{"compound": "EuLiTeF", "space_group": "P4/nmm", "method": "r2SCAN", "calculated band gap [eV]": 0.81}
{"compound": "CdHg4S2Se3", "space_group": "Imm2", "method": "HSE06", "calculated band gap [eV]": 0.32}
{"compound": "KNaTa2O6", "space_group": "Amm2", "system": "at 5 GPa", "method": "HSE06@PBE", "calculated band gap [eV]": 4.07}
{"compound": "Sr2FeIr4Ge3", "space_group": "P-4m2", "system": "-0.75% uniaxial strain along [110]", "method": "PBEsol", "cell volume per atom [Å^3/atom]": 18.1}
{"compound": "MgGeSe3", "space_group": "Pnma, No. 62", "method": "HSE06", "calculated band gap [eV]": 0.34}
{"compound": "Co4NiPd3", "space_group": "R-3m, No. 166", "method": "r2SCAN", "net magnetization [Bohr magnetons per atom]": 1.16}
{"compound": "hexagonal LiO", "space_group": "P6_3/mmc, No. 194", "system": "under biaxial strain of -4.5% in the (10-10) plane, other dimensions fixed", "method": "GW (G₀W₀@HSE06)", "calculated lowest direct bandgap [eV]": 7.051, "experiment": "unstrained LiO (P63/mmc): optical gap = 3.0 eV (powder, 295 K, UV/Vis diffuse reflectance)"}
{"compound": "ZrSn2Se3S3", "space_group": "R3, No. 146", "method": "rev-vdW-DF2", "cell volume per atom [Å^3/atom]": 24.9}
{"compound": "Hf3ZrPd4Ge4", "space_group": "Pm, No. 6", "system": "+1% isotropic strain within the (001) plane", "method": "AM05", "calculated band gap [eV]": 0.00}
{"compound": "BaCo2Si", "space_group": "P6_3/mmc, No. 194", "method": "optB86b-vdW+SOC", "DOS near E_F (about ±0.2 eV) [states/eV per atom]": 1.283, "max. atomic spin moment m_s [Bohr magnetons]": 0.775, "maximum absolute site-resolved orbital moment m_orb [Bohr magnetons]": 0.031}
{"compound": "TiAu2", "space_group": "I4/mmm, No. 139", "method": "MACE-MPA-0 (machine-learned potential)", "cell volume per atom [Å^3/atom]": 17.2, "experiment": "volume = 16.74 Å³/atom (diffraction)"}
{"compound": "LiCoN", "space_group": "Pmn21", "method": "PBEsol", "optical reflectivity at a wavelength of 589 nm [%]": 54.95, "refractive index at 589 nm": 3.082, "imaginary part of the refractive index at 589 nm": 3.272, "refractive index at 193 nm": 1.678, "imaginary part of the refractive index at 193 nm": 1.572}
{"compound": "fcc Fe", "space_group": "Fm-3m, No. 225", "system": "uniaxially strained by -1% along [110]", "method": "r2SCAN", "density ρ [g/cm³]": 7.563, "mean nearest-neighbor separation [Å]": 2.446, "longest center-to-vertex distance in the Fe coordination polyhedron [Å]": 2.642, "average transverse strain [%]": 1.243, "experiment": "unstrained Fe (γ, fcc, Fm-3m): density = 7.65 g/cm³ (high-temperature phase)"}
{"compound": "C26H12Cl4GaTe14", "space_group": "P2_1/m, No. 11", "method": "r2SCAN+rVV10", "remark": "doubtful: the average over energy may be far from the value at the Fermi level itself, and can even change the other way", "DOS near E_F (about ±0.4 eV) [states/eV per atom]": 0.060}
{"compound": "TiNb3C4", "space_group": "Pmm2, No. 25", "method": "r2SCAN", "ΔE_f [eV/atom]": -0.38}
{"compound": "Ca2CrO4", "space_group": "I4/mmm, No. 139", "method": "r2SCAN", "DOS near E_F (about ±0.2 eV) [states/eV per atom]": 0.353, "spin polarisation of the electronic states near the Fermi level [%]": 100, "max. atomic spin moment m_s [Bohr magnetons]": 1.942}
{"compound": "IBr3", "space_group": "P-1, No. 2", "system": "pressurized to 2 GPa", "method": "DD-r2SCANH", "calculated lowest direct bandgap [eV]": 2.034}
{"compound": "CdAg3", "space_group": "Cmcm, No. 63", "method": "PBEsol+D3(BJ)", "remark": "doubtful: it includes the strain energy of another functional's geometry", "ΔE_f [eV/atom]": -0.01}
{"compound": "Li2Ba2SbBi", "space_group": "P-6m2, No. 187", "method": "PET-MAD-S 1.6 (machine-learned potential)", "c44 [GPa]": 23.72, "Poisson's ratio (Hill)": 0.184, "longitudinal sound velocity v_l (polycrystalline) [km/s]": 3.322, "transverse sound velocity v_t of the polycrystalline aggregate [km/s]": 2.067, "Debye characteristic temperature from elastic data [K]": 211.9}
{"compound": "Ba5Se2I6", "space_group": "C2/m", "method": "r2SCAN+rVV10", "cell volume per atom [Å^3/atom]": 45.9}
{"compound": "CsScSe2", "space_group": "Immm, No. 71", "system": "pressurized to 8 GPa", "method": "PBEsol", "median photon energy hν for optical transitions [eV]": 4.831}
{"compound": "LiGe2", "space_group": "R-3m, No. 166", "system": "+3% [0001] uniaxial strain, lateral dimensions fixed", "method": "r2SCAN", "DOS near E_F (about ±0.2 eV) [states/eV per atom]": 0.343, "average Fermi velocity [10⁵ m/s]": 6.805, "E(ε) − E(0) [meV per atom]": 2.545, "stress along the uniaxial loading direction (positive for tension) [GPa]": 1.598}
{"compound": "Be2Cd3SSe4", "space_group": "I-4m2, No. 119", "method": "evGW@r2SCAN", "calculated lowest direct bandgap [eV]": 2.369}
{"compound": "C2H10N2OSe3W", "space_group": "P21/c", "method": "r2SCAN+D3(BJ)", "ΔE_f [eV/atom]": -0.44}